DFT results

PET-OMat-S (machine-learned potential) gives Ta2VN3 (P-6) an energy of formation of -1.07 eV/atom.
As measured, SnSSe (alloy, P-3m1) has a band gap of 1.59 eV (nanostructure, diffuse reflectance). HSE06@PBE gives SnSSe (Cm) a theoretical band gap of 1.33 eV.
Measurements on unstrained HfC (Fm-3m) find a bulk modulus of 241 GPa (298 K). PET-OMAD-S (machine-learned potential) predicts that HfC (hafnium(IV) carbide) (Fm-3m) (on the lattice of TaC) has a bulk modulus of 390 GPa.
PBE gives PbCuOS (Pmmm) a lattice constant a of 3.908 Å, a lattice constant b of 4.165 Å, a lattice constant c of 4.501 Å, a density of 7.225 g/cm³ and a mean distance to the nearest neighbour of 2.318 Å.
When Ni (Fm-3m) is measured, the saturation moment per atom is 0.62 μB (fcc). LDA gives fcc nickel a net moment of 0.60 μB/atom.
MACE-MPA-0+D3(BJ) (machine-learned potential) gives La5ScO9 (P3m1) a lowest optical phonon at the zone centre (negative if imaginary) of -72.94 cm⁻¹.
PBE gives MoOSe (P4/nmm) a volume of 16.4 Å³/atom.
In experiments on TiC (Fm-3m) at ambient pressure, the volume is 10.13 Å³/atom (diffraction). PBEsol gives rock-salt titanium(IV) carbide (at 8 GPa) a volume of 9.6 Å³/atom.
LDA gives CuTiO2 (R-3m) a volume of 10.6 Å³/atom.
PBE gives W7Nb (P-4m2) an energy of formation of 0.09 eV/atom.
WC gives NaNb4O5F (P4/mmm) a theoretical band gap of 0.00 eV.
PBE predicts that BaMnF4 (Cmc21) (spins ferromagnetic) has an energy of formation of -3.14 eV/atom.
revTPSS gives HfSnS4 (P-4m2) (remark: doubtful) a density of states within about 0.2 eV of the Fermi level of 0.081 states/eV per atom.
PBEsol gives CdMnTe2 (Pmmm) a net moment of 0.00 μB/atom.
PBEsol predicts that Sc4InN5 (I4/mmm) (+1.5% biaxial strain in the (001) plane) (remark: doubtful: the gap is so narrow that the bands may be inverted) has a hole mass (harmonic mean over directions) of 0.361 m_e.
r2SCAN gives ScBa2Ni3O7 (Pmmm) (at 8 GPa) a theoretical band gap of 0.00 eV.
r2SCAN gives Ba2HfZrO6 (P4/mmm) (on the lattice of Pb2HfZrO6) a mean electron mass of 0.50 m_e.
SevenNet-0 (machine-learned potential) predicts that ScGaN2 (P3m1) (on the lattice of InGaN2) has a lowest optical phonon at the zone centre (negative if imaginary) of 132.1 cm⁻¹.
HSE06@PBE predicts that Ba2GeO4 (dibarium germanate) (I4/mmm) has a theoretical band gap of 3.64 eV.
non-SCC DFTB (tight binding) gives SiC2 (silicon dicarbide) (P-3m1) (remark: without LO-TO splitting) a top optical phonon of 1164 cm-1.
PBEsol gives GaSc3N4 (Pm) a volume of 12.7 Å³/atom.
Experiment gives unstrained CdSe (P63mc) a volume of 28.05 Å³/atom (diffraction). optB88-vdW predicts that wurtzite cadmium(II) selenide (P63mc) (-3% uniaxial strain along [0001]) has a volume of 29.4 Å³/atom.
PBE+D3(BJ) predicts that Ta2NbSe2Te4 (Cm) (+1.5% uniaxial strain along [001]) has a lattice constant a of 14.09 Å, a lattice constant b of 3.524 Å, a lattice constant c of 9.122 Å, a density of 8.740 g/cm³, a mean distance to the nearest neighbour of 2.642 Å and a shortest distance from Nb to its first shell of neighbours of 2.556 Å.
MACE-MPA-0 (machine-learned potential) gives HfZrGe2O8 (P2) an energy of formation of -2.62 eV/atom.